Calculated properties

At the DFT-PBEsol level, Ti$_6$CrSb$_2$ [Amm2, #38] (external pressure of 6 GPa) shows a volume of 16.4 Å³/atom.
At the SevenNet-0 (machine-learned potential) level, TlMnF$_6$ [R$\bar{3}$, #148] shows a lowest optical phonon at the zone centre (negative if imaginary) of -321.1 cm⁻¹.
At the DFT (LDA) level, ZrMnPt$_2$ [I$\bar{4}$m2, #119] (120° spin spiral) shows a density of states within about 0.4 eV of the Fermi level of 0.674 states/eV per atom, a largest spin moment on one atom of 3.111 μB and an energy relative to the parallel start of 77.36 meV per Mn atom.
At the DFT-PBEsol level, Ba$_2$Y$_2$O$_5$ [P2$_1$/c, #14] (remark: doubtful: the cell's symmetry or starting geometry may have kept it from a lower structure) shows an onset of strong absorption (10 per μm) of 4.655 eV, a reflectance at 589 nm of 9.886 %, a refractive index at 589 nm of 1.917, a refractive index at 193 nm of 2.273 and an extinction coefficient at 193 nm of 1.111.
At the hybrid DFT (HSE06) level, PdNiF6 [R-3] (spins up-up-down-down) shows a magnetic moment of 0.00 μB/atom. In the lab, PdNiF6 (LiSbF6 type, R-3) shows a saturation moment per atom of 0.177 μB (4.2 K, magnetization vs 1/H).
At the rev-vdW-DF2 level, P [Immm] (at 4 GPa) shows a calculated band gap of 0.00 eV. Experimentally, P (black phosphorus (orthorhombic, layered), Cmce) at ambient pressure has a band gap of 0.28 eV (12 K, FTIR reflectivity).
At the hybrid DFT (HSE06) level, γ-Si$_3$N$_4$ [Fd$\bar{3}$m, #227] (uniaxial [110] strain of +0.8%) shows a density of 4.048 g/cm³, a mean distance to the nearest neighbour of 1.799 Å, a shortest distance from N to its first shell of neighbours of 1.768 Å, a longest distance from N to its first shell of neighbours of 1.878 Å and a mean transverse strain of -0.127 %. Experiment gives unstrained Si3N4 (γ, Fd-3m) a density of 4 g/cm³.
According to HSE06+BSE, N [P42/mnm] (at 1 GPa) has a binding energy of the lowest direct exciton of 5.316 eV, an energy of the lowest bright exciton of 7.603 eV and a refractive index at 589 nm with excitons of 1.445. Experiment gives N2 (solid) at ambient pressure a refractive index of 1.22 (4 K).
According to hybrid DFT (HSE06), In4AlP4As [R3m] has a formation energy of -0.39 eV/atom.
According to rVV10, HfW$_3$Se$_5$Te$_3$ [P3m1, #156] has a bulk modulus of 39 GPa.
According to HSE06+D3, C$_{10}$H$_7$F$_2$N$_3$O [P$\bar{1}$, #2] (remark: doubtful) has a hole mass (harmonic mean over directions) of 2.394 m_e.
According to hybrid DFT (HSE06), ordered Hf$_{0.75}$Zr$_{0.25}$PdGe [Pm, #6] ((001)-plane biaxial strain: +1%) has a calculated band gap of 0.00 eV.
At the DFT-PBEsol level, Sc3InGa2Al4As10 [C2] shows a volume of 24.8 Å³/atom.
At the DFT-PBEsol level, Np [P4/nmm, #129] ((001)-plane biaxial strain: +2%) shows a volume of 18.0 Å³/atom. As measured, unstrained Np (Pnma) has a volume of 19.22 Å³/atom (diffraction).
At the MACE-MPA-0 (machine-learned potential) level, Ca$_2$Ni$_6$SiC [R$\bar{3}$m, #166] (remark: without LO-TO splitting) shows a highest zone-center phonon of 558 cm-1.
At the r²SCAN+D3(BJ) level, ReW$_3$S$_7$Te [P3m1, #156] shows a volume of 18.8 Å³/atom.
At the optB86b-vdW level, MnRh2In [P4/mmm] (+2% biaxial strain in the (001) plane) shows a volume of 15.4 Å³/atom.
According to hybrid DFT (HSE06), NbCoSe$_2$ [P$\bar{4}$m2, #115] (under biaxial strain of +3.6% in the (001) plane, other dimensions fixed) has a density of states within about 0.2 eV of the Fermi level of 0.357 states/eV per atom, a spin polarisation near the Fermi level of 24.02 % and a largest spin moment on one atom of 1.909 μB.
According to DFT-PBEsol, Nb$_2$MoPt [P4/mmm, #123] (remark: without LO-TO splitting) has a highest zone-center phonon of 239 cm-1.
At the hybrid DFT (HSE06) level, C5H10N2NiO8 [P-1] shows a calculated band gap of 4.90 eV.
According to EAM (force field), AlCu$_5$ [P2/m, #10] (remark: doubtful: it relaxed to a cell whose proportions differ from the given one's by over 8%; without LO-TO splitting) has a highest zone-center phonon of 316 cm-1.
According to DFT-PBEsol, C2N2S [Cmce] (on the lattice of C2N2Se) has a calculated smallest direct gap of 3.823 eV.
According to PBE0, MgGaSiN$_3$ [Cc, #9] ((001)-plane biaxial strain: +2%) has a calculated smallest direct gap of 5.473 eV.
According to MACE-MPA-0 (machine-learned potential), YTaGe [P4/nmm] has a shear modulus (Hill average) of 51.41 GPa, a Young's modulus (Hill average) of 133.2 GPa, an elastic constant C11 of 160.3 GPa, an elastic constant C12 of 128.7 GPa, an elastic constant C13 of 59.12 GPa and an elastic constant C33 of 170.1 GPa.
At the DFT-PBEsol level, SrMgZnF$_6$ [P312, #149] ((0001)-plane biaxial strain: -0.5%) shows a volume of 13.8 Å³/atom.
At the DFT-PBEsol level, AuGa$_4$Sb [R$\bar{3}$m, #166] (same cell size and shape as AuSn$_4$Sb) shows a calculated band gap of 0.00 eV.
At the DFT-PBEsol level, double perovskite Ba$_2$NiWO$_6$ shows a volume of 12.8 Å³/atom. Measurements on Ba2NiWO6 (Fm-3m) find a volume of 13.12 Å³/atom (diffraction).
According to r²SCAN-L, Cr3AgSe8 [C2/m] (spins alternating (010) planes) has a magnetic moment of 0.00 μB/atom.
At the DFT (r2SCAN) level, α-PbO2-type MgH$_2$ (uniaxial [010] strain of +0.8%) shows a volume of 9.8 Å³/atom. As measured, unstrained MgH2 (P42/mnm) has a volume of 10.27 Å³/atom (diffraction).
According to r²SCAN+D3(BJ), CS$_2$ [P4$_2$/mnm, #136] ((001)-plane biaxial strain: +2.25%) (remark: without LO-TO splitting) has a highest zone-center phonon of 1546 cm-1. Measurements on unstrained CS2 (Cmce) find a highest zone-centre phonon of 1530 cm⁻¹ (ATR infrared).
At the DFT (r2SCAN) level, Ag$_5$Li$_3$ [P4/mmm, #123] (under biaxial strain of +1% in the (110) plane, other dimensions fixed) shows a density of states within about 0.2 eV of the Fermi level of 0.329 states/eV per atom, an energy relative to the unstrained cell of 0.342 meV/atom and a mean in-plane stress, positive in tension of 0.747 GPa.
At the DFT (r2SCAN) level, Ta$_2$Nb$_2$Cr$_6$CoNi [P2/m, #10] shows a lattice constant a of 4.956 Å, a lattice constant b of 4.728 Å, a lattice constant c of 6.858 Å, a density of 10.12 g/cm³, a mean distance to the nearest neighbour of 2.519 Å and a β of the conventional cell of 93.54 °.